Calculated properties

| Crystal | Symmetry | Case | Functional | Remark | Average volume per atom [Å³/atom] | experiment |
|---|---|---|---|---|---|---|
| In2BAs3 | I4/mmm | - | r2SCAN meta-GGA | - | 20.3 | - |
| BeZn5S5Se | P3m1 | - | PET-OMAD-S (machine-learned potential) | - | 18.9 | - |
| CuGaSi2O6 | R3 | +1% equibiaxial strain in (0001) | DFT (PBEsol) | - | 9.0 | - |
| SrCaGe4O10 | P1 | - | HSE06 hybrid DFT | - | 11.7 | - |
| β-PbO | - | -0.8% strain applied along the [001] axis | r²SCAN+D3(BJ) | - | 19.4 | unstrained PbO (Pbcm): volume 19.08 Å³/atom (diffraction) |
| Na2ZnSiTe4 | I-4 | - | HSE06 hybrid DFT | doubtful: it relaxed to a cell whose proportions differ from the given one's by over 8% | 33.3 | - |
| Ag5Sn2 | P4/mmm | - | optB86b-vdW | - | 20.4 | - |
| C5H13Cl3N2Cd | P21 | - | SevenNet-0+D3(BJ) (machine-learned potential) | - | 11.0 | - |
| MgAg2TeSe4 | Cmmm | - | r2SCAN meta-GGA | - | 22.5 | - |
| SnIr3O8 | Immm | - | r²SCAN+rVV10 | - | 10.9 | - |
| wurtzite ZnTe | P63mc | - | r2SCAN meta-GGA | - | 28.6 | volume 27.59 Å³/atom (diffraction) |
| ScGaO3 | Pmn21 | - | HSE06 hybrid DFT | - | 11.5 | - |